Computed values

formula & space group & case & functional & remark & result & expt. \\
\hline
ThSe2Cl2 & C2/m & +3% biaxial strain in the (001) plane & MACE-MPA-0+D3(BJ) (machine-learned potential) & without LO-TO splitting & highest zone-center phonon frequency 241 cm-1 & - \\
Mg3La & Fm-3m & - & DFT-HSE06 & doubtful: the k-mesh, or the interpolation on it, may be too coarse & density of states within about 0.2 eV of the Fermi level 0.382 states/eV per atom; mean Fermi velocity 7.276 10⁵ m/s & - \\
ordered Cd0.5Zn0.5S0.5Se0.5 & P3m1 & - & DFT (LDA) & - & volume 23.1 Å³/atom & - \\
zinc-blende mercury(II) telluride & - & - & rev-vdW-DF2 & without LO-TO splitting & highest zone-center phonon frequency 104 cm-1 & HgTe (zinc blende, F-43m): highest zone-centre phonon 116 cm⁻¹ (film, 1.5 K, resonant Raman scattering) \\
InGa2Al2As5 & I-4m2 & +3% uniaxial strain along [110] & GFN1-xTB (tight binding) & without LO-TO splitting & highest zone-center phonon frequency 331 cm-1 & - \\
IrAgCu3 & Cm & +3.6% biaxial strain in the (001) plane & DFT-PBEsol & without LO-TO splitting & highest zone-center phonon frequency 249 cm-1 & - \\
LaPtSi & I41md & -1.5% biaxial strain in the (001) plane & DFT-HSE06 & - & volume 21.7 Å³/atom & - \\
ZnScGaSeS2Te & P1 & - & DFT-PBEsol & - & mean electron effective mass 0.88 m_e & - \\
TlHF2 & R-3m & +0.5% uniaxial strain along [0001] & DFT-r2SCAN & - & lowest optical phonon at the zone centre (negative if imaginary) 52.55 cm⁻¹; mean electronic relative permittivity 2.376; long-wavelength refractive index (mean over directions) 1.541; birefringence (extraordinary less ordinary index) -0.021 & - \\
VTiGe & P-62m & - & DFT-r2SCAN & - & formation energy -0.40 eV/atom & - \\
V2SbS & R3m & - & optB86b-vdW & - & calculated band gap 0.00 eV & - \\
HfCuGa & P-6m2 & - & DFT (LDA) & - & formation energy -0.45 eV/atom & - \\
PbCd5Te5S & R3 & - & PET-OMAD-S (machine-learned potential) & - & shear modulus (Hill average) 8.69 GPa; Young's modulus (Hill average) 24.14 GPa; elastic constant C11 47.12 GPa; elastic constant C12 35.31 GPa; elastic constant C13 26.09 GPa; elastic constant C33 55.35 GPa & - \\
GeSi3 & I-42d & -3% uniaxial strain along [100] & DFT-PBEsol & - & energy relative to the unstrained cell 6.543 meV/atom; uniaxial stress, positive in tension -3.272 GPa & - \\
Hf3Al2B4 & R32 & +1.6% uniaxial strain along [1-100], other dimensions held & DFT-HSE06 & - & calculated band gap 0.00 eV & - \\
LiRuIn2 & Fm-3m & - & vdW-DF & - & density of states within about 0.2 eV of the Fermi level 0.544 states/eV per atom; mean Fermi velocity 6.080 10⁵ m/s & - \\
Zn3Y2Mn & P4/mmm & - & AM05 & - & calculated band gap 0.00 eV & - \\
HfTiTaSn & P4mm & - & DFT-r2SCAN & - & resistivity times mean free path, ρλ (in the basal plane) 15.38 10⁻¹⁶ Ω m²; resistivity times mean free path, ρλ (along c) 14.21 10⁻¹⁶ Ω m² & - \\
VHfS4 & P-6m2 & - & r2SCAN+D3(BJ) & without LO-TO splitting & highest zone-center phonon frequency 395 cm-1 & - \\
W2Ti3C5 & P-6m2 & - & OFR2 & - & net magnetic moment 0.07 μB/atom & - \\
ordered Zr0.5Ti0.5C & Pmmn & - & SG4 & - & volume 11.3 Å³/atom & - \\
LuInW2O8 & P-3m1 & - & DFT-PBEsol & - & formation energy -2.32 eV/atom & - \\
ordered Hf2In0.5Ga0.5C & P-6m2 & - & SevenNet-0 (machine-learned potential) & - & formation energy -0.77 eV/atom & - \\
Ta4WV & P4/mmm & - & DFT-PBEsol & - & density of states within about 0.2 eV of the Fermi level 1.195 states/eV per atom; shear modulus (Hill average) 64.96 GPa; Young's modulus (Hill average) 177.4 GPa; elastic constant C11 329.6 GPa; elastic constant C12 160.4 GPa; elastic constant C13 169.5 GPa & - \\
Zn2Ge2Bi3As & C2 & - & DFT-r2SCAN & - & density of states within about 0.2 eV of the Fermi level 0.043 states/eV per atom & - \\
Y2Pd2Ge & Immm & - & DFT-HSE06 & - & calculated band gap 0.00 eV & - \\
HfZrNiS4 & Cm & +1% biaxial strain in the (001) plane & DFT-HSE06 & - & calculated smallest direct gap 0.922 eV; energy relative to the unstrained cell 1.808 meV/atom; mean in-plane stress, positive in tension 1.514 GPa & - \\
Ba2Bi2O2S3 & C2/m & -2.25% biaxial strain in the (100) plane & DFT-r2SCAN & without LO-TO splitting & highest zone-center phonon frequency 574 cm-1 & - \\
ZrVAl2 & P4/mmm & - & DFT-r2SCAN & doubtful & mean Fermi velocity 3.907 10⁵ m/s & - \\
MgCd2O3 & Cc & - & DFT-PBEsol & doubtful & mean electronic relative permittivity 5.550; long-wavelength refractive index (mean over directions) 2.356 & - \\
aluminum orthoarsenate & P3121 & +0.75% biaxial strain in the (0001) plane & DFT-r2SCAN & - & volume 13.9 Å³/atom & unstrained AlAsO4 (P3121): volume 13.63 Å³/atom (293 K, diffraction) \\
2H-Si0.5Ge0.5 & - & +2.4% shear strain between [11-20] and [0001] & DFT-HSE06 & - & calculated smallest direct gap 1.035 eV; energy relative to the unstrained cell 1.956 meV/atom; shear stress 1.222 GPa & - \\